{"formula": "Ge1 O6 Si2", "sg": "C2", "xc": "evGW0", "calculated band gap [eV]": 8.38}
{"formula": "As4 Br2 Cl4 F7 K3 O1", "sg": "P1", "xc": "HSE06 hybrid DFT", "calculated band gap [eV]": 4.94}
{"formula": "B2 Cu2 K1 S6 Sc1", "sg": "P3̄", "xc": "HSEsol", "calculated band gap [eV]": 2.63}
{"formula": "La3 Mg2 Nb3 O14", "sg": "P1", "xc": "r2SCAN meta-GGA", "calculated band gap [eV]": 3.56}
{"formula": "Au2 Cd1 S4 Sn1", "sg": "Pmma", "xc": "HSE06 hybrid DFT", "calculated band gap [eV]": 0.81}
{"formula": "Sr6YAl(BO3)6", "sg": "R-3", "xc": "r2SCAN meta-GGA", "calculated band gap [eV]": 5.74}
{"formula": "stibnite Sb₂S₃", "sg": "Pnma", "xc": "HSE06 hybrid DFT", "calculated band gap [eV]": 1.82, "measured": "band gap = 1.7 eV (orthorhombic, 300 K)"}
{"formula": "HgAl2Te4", "sg": "Pc", "xc": "an optimally tuned hybrid with spin-orbit coupling", "calculated band gap [eV]": 2.02}
{"formula": "ZnBeSe2", "sg": "R3m", "xc": "G0W0 with spin-orbit coupling", "calculated band gap [eV]": 3.77}
{"formula": "Be1 Ge1 Se3", "sg": "Cc", "xc": "r2SCAN meta-GGA", "calculated band gap [eV]": 0.97}
{"formula": "In2 Se3", "sg": "Cmc2₁", "xc": "optB86b-vdW", "calculated band gap [eV]": 0.25, "measured": "In2 Se3 (α): band gap = 1.35 eV"}
{"formula": "GaAl3O6", "sg": "Cm", "xc": "HSE06 hybrid DFT", "calculated band gap [eV]": 5.86, "measured": "GaAl3O6 (alloy, R-3c): band gap = 7.88 eV (film, XPS energy-loss onset)"}